- Al$_2$Ga$_2$SbAs$_3$ in Cm, +2.25% biaxial (010) strain at constant perpendicular cell length: GGA-PBE strain energy 10.75 meV per atom, average in-plane stress (σ$_{xx}$ + σ$_{yy}$)/2 (tensile > 0) 2.976 GPa
- copper(I) sulfide in Pn-3m: PBE+U modulus of rigidity (Hill average) 3.32 GPa, VRH-averaged elastic modulus E 9.78 GPa, elastic stiffness constant C$_{11}$ 56.95 GPa, elastic stiffness constant C$_{12}$ 53.85 GPa, elastic stiffness constant C$_{44}$ 5.51 GPa
- silica in P6$_2$22, +1.5% biaxial (0001) strain at constant perpendicular cell length: non-SCC DFTB (tight binding) (remark: without LO-TO splitting) ω$_{max}$(Γ) 1175 cm⁻¹ [experiment: unstrained SiO2 (rutile (stishovite), P42/mnm): highest zone-centre phonon 967 cm⁻¹ (Raman scattering)]
- sodium hydrosulfide in P2$_1$/m, +5.4% shear deformation between [001] and [010]: DFT-LDA lowest zone-center optical phonon frequency (negative if imaginary) 80.03 cm⁻¹
- Hf$_4$S$_5$Te$_3$ in Pm, -1.5% axial strain in the [010] direction: PBE+D3(BJ) volume 24 Å^3/atom
- InGaN2 in Cm, -1.5% uniaxial strain along [100]: GFN1-xTB (tight binding) volume 15 Å^3/atom
- SnCd$_3$S$_2$Se$_2$ in P3m1, using the Cd$_3$ZnS$_2$Se$_2$ cell parameters: HSE06 hybrid DFT calculated minimum direct band gap 1.953 eV
- NbTiN$_2$ in P4/mmm, (110)-plane biaxial strain: +0.8%: GGA-PBEsol volume 10 Å^3/atom
- RuCo2NiSi8 in Cmmm, at 2.5 GPa: GGA-PBEsol density of states within about 0.4 eV of the Fermi energy 0.320 states/eV per atom
- Sn$_3$Si$_2$C in I-4m2: DFT-LDA (remark: without LO-TO splitting) ω$_{max}$(Γ) 470 cm⁻¹
- SnAg$_2$Au in Amm2: r2SCAN+rVV10 (remark: doubtful: it includes the strain energy of another functional's geometry) formation energy per atom 0.0 eV/atom
- TaVSiN in R3m, at 1.5 GPa: SCAN calculated bandgap 0.0 eV
- MoZrHf$_2$N$_4$ in P3m1: GGA-PBEsol volume 11 Å^3/atom
- WO$_2$Cl in P4/mmm, (001)-plane biaxial strain: +0.8%: DFT-LDA volume 17 Å^3/atom
- PdCo3Si4 in R3: GGA-PBE elastic stiffness constant C$_{33}$ 329.1 GPa, elastic stiffness constant C$_{44}$ 77.55 GPa, Voigt-Reuss-Hill Poisson ratio ν$_{VRH}$ 0.317, polycrystalline longitudinal elastic wave velocity v$_l$ 6.652 km s⁻¹, S-wave velocity of the polycrystalline material 3.443 km s⁻¹, Debye temperature derived from elastic moduli 505.2 K
- In$_2$Zn$_2$CdO$_6$ in R3m, (11-20)-plane biaxial strain: +1.6%: GGA-PBEsol (remark: doubtful: the gap is so narrow that the bands may be inverted) orientationally averaged effective hole mass (harmonic average) 0.755 m₀
- KAg2PS4 in I-42m, +3% biaxial strain in the (100) plane: GGA-PBEsol electron effective mass m* 0.23 m₀
- Ge in Ia-3, -3% biaxial strain in the (111) plane: GFN1-xTB (tight binding) density of states within about 0.2 eV of the Fermi energy 0.211 states/eV per atom, strain energy 15.40 meV per atom, average in-plane stress (σ$_{xx}$ + σ$_{yy}$)/2 (tensile > 0) -3.622 GPa
- Co$_3$PtSiS$_2$ in R-3m, at 20 GPa: GGA-PBE density of states within about 0.2 eV of the Fermi energy 0.822 states/eV per atom, spin polarisation in the vicinity of the Fermi level 12.04 %, largest on-site spin moment 0.497 μB
- PtAl3 in Cmmm: GGA-PBEsol volume 15 Å^3/atom
- wurtzite indium arsenide: GGA-PBE (remark: without LO-TO splitting) ω$_{max}$(Γ) 203 cm⁻¹ [experiment: InAs (P63mc): highest zone-centre phonon 217.2 cm⁻¹ (nanostructure, 78 K, Raman scattering)]
- PdFe$_3$ in P-3m1: EAM (force field) B$_0$ 125 GPa
- Ni$_5$Hf in F-43m, -3% axial strain in the [110] direction: GGA-PBE crystallographic density D$_x$ 10.66 g cm⁻³, mean nearest-neighbour (NN) spacing 2.445 angstrom, shortest Ni–neighbor distance in the first coordination shell 2.273 angstrom, longest Ni–neighbour distance in the first coordination sphere 2.914 angstrom, average transverse strain 0.917 %
- SnSTe, atomically thin sheet: RPBE density of states within about 0.2 eV of the Fermi energy 0.706 states/eV per atom